{"compound": "ZrSc3N4", "space_group": "Pm-3m", "method": "DFT-PBEsol", "atomic volume [Å^3/atom]": 11.3}
{"compound": "ordered ZnSe₀.₂Te₀.₈", "space_group": "Cm", "system": "+3% axial strain in the [001] direction", "method": "DFT-r2SCAN", "atomic volume [Å^3/atom]": 27.8}
{"compound": "VPdPt", "space_group": "Pmmm", "method": "DFT-PBEsol", "atomic volume [Å^3/atom]": 14.0}
{"compound": "tetragonal dichromium boride", "system": "pressure: 3 GPa", "method": "DFT-HSE06", "atomic volume [Å^3/atom]": 9.0, "measured": "Cr2B (I4/mcm) at ambient pressure: volume 9.67 Å³/atom (diffraction)"}
{"compound": "C₅H₆N₂O₅", "space_group": "P1̄", "system": "pressure: 3 GPa", "method": "rVV10", "atomic volume [Å^3/atom]": 8.0, "measured": "C5H6N2O5 (P-1) at ambient pressure: volume 9.51 Å³/atom (298 K, diffraction)"}
{"compound": "MgCd2Se3", "space_group": "P3m1", "method": "WC", "atomic volume [Å^3/atom]": 27.4}
{"compound": "Mg₃Pt₄Ga", "space_group": "P4/mmm", "method": "MACE-MPA-0 (machine-learned potential)", "atomic volume [Å^3/atom]": 15.6}
{"compound": "SnGe₂SSe₂", "space_group": "P3m1", "method": "PET-MAD-S 1.6 (machine-learned potential)", "remark": "doubtful: it relaxed to a cell whose proportions differ from the given one's by over 8%", "atomic volume [Å^3/atom]": 24.6}
{"compound": "Ga₂TaSbO₈", "space_group": "Cmmm", "system": "pressure: 3 GPa", "method": "DFT-r2SCAN", "atomic volume [Å^3/atom]": 10.7}
{"compound": "BaSr3Pd", "space_group": "I4mm", "method": "AM05", "atomic volume [Å^3/atom]": 45.8}
{"compound": "AgBiSb₂Te₄", "space_group": "Fmmm", "method": "MACE-MPA-0 (machine-learned potential)", "atomic volume [Å^3/atom]": 31.2}
{"compound": "Pb2Cd2SnS5", "space_group": "I4mm", "method": "DFT-r2SCAN", "atomic volume [Å^3/atom]": 24.2}
{"compound": "Pb5STe4", "space_group": "Imm2", "method": "MACE-MPA-0 (machine-learned potential)", "atomic volume [Å^3/atom]": 34.2}
{"compound": "Ga₅AlP₅As", "space_group": "P3m1", "method": "GFN1-xTB (tight binding)", "atomic volume [Å^3/atom]": 22.5}
{"compound": "CMn₂", "space_group": "C2/m", "system": "uudd state", "method": "DFT-r2SCAN", "remark": "doubtful", "atomic volume [Å^3/atom]": 10.3}
{"compound": "Mo₄AuGeC₂", "space_group": "P6̄m2", "method": "DFT-HSE06", "atomic volume [Å^3/atom]": 13.4}
{"compound": "LiNbRuSi", "space_group": "F4̄3m", "method": "DFT-HSE06", "atomic volume [Å^3/atom]": 13.4}
{"compound": "MgIn₂HfO₆", "space_group": "R3̄", "method": "PET-MAD-S 1.6 (machine-learned potential)", "atomic volume [Å^3/atom]": 12.4}
{"compound": "Ga₂AlN₃", "space_group": "C222₁", "method": "DFT-r2SCAN", "atomic volume [Å^3/atom]": 11.1}
{"compound": "In₆PN₂Sb₃", "space_group": "Cm", "method": "vdW-DF-cx", "atomic volume [Å^3/atom]": 26.9}
{"compound": "BaAuCdGe₂", "space_group": "I4̄m2", "method": "SevenNet-0 (machine-learned potential)", "atomic volume [Å^3/atom]": 24.5}
{"compound": "CdTaNi₂", "space_group": "P4/mmm", "method": "mBEEF", "atomic volume [Å^3/atom]": 14.7}
{"compound": "Cs₄Mg₂Cd₂BiSb₃", "space_group": "Fmm2", "system": "pressure: 1.5 GPa", "method": "MACE-MPA-0 (machine-learned potential)", "atomic volume [Å^3/atom]": 35.9}
{"compound": "ordered Mg₀.₂₅Hg₀.₂₅Zn₀.₅S", "space_group": "I4̄2m", "method": "MACE-MPA-0 (machine-learned potential)", "atomic volume [Å^3/atom]": 22.5}
{"compound": "NaIn₄I₅", "space_group": "R3̄m", "system": "+2.4% biaxial strain parallel to (0001)", "method": "DFT-PBEsol", "atomic volume [Å^3/atom]": 38.8}
{"compound": "Ru₃Ni₂Al₅", "space_group": "P2/m", "method": "DFT-PBEsol", "atomic volume [Å^3/atom]": 12.7}
{"compound": "C₅H₅NO₃S", "space_group": "P2₁/c", "system": "pressure: 3 GPa", "method": "MACE-MPA-0+D3(BJ) (machine-learned potential)", "atomic volume [Å^3/atom]": 9.0, "measured": "C5H5NO3S (P21/c) at ambient pressure: volume 10.26 Å³/atom (298 K, diffraction)"}
{"compound": "Ag₂Sb₂MnSe₆", "space_group": "C2/m", "method": "r2SCAN+rVV10", "atomic volume [Å^3/atom]": 23.4}
{"compound": "ordered InGaTe₁.₅S₁.₅", "space_group": "Cm", "method": "PBEsol+D3", "atomic volume [Å^3/atom]": 26.2}
{"compound": "TiMo₅Ge₂", "space_group": "P4̄m2", "system": "pressure: 4 GPa", "method": "DFT-r2SCAN", "atomic volume [Å^3/atom]": 14.8}
{"compound": "Sn₂TiO₄", "space_group": "P4₂/mbc", "method": "DFT-HSE06", "atomic volume [Å^3/atom]": 15.4}
{"compound": "ZnSiPSb", "space_group": "Cc", "method": "DFT-HSE06", "atomic volume [Å^3/atom]": 22.9}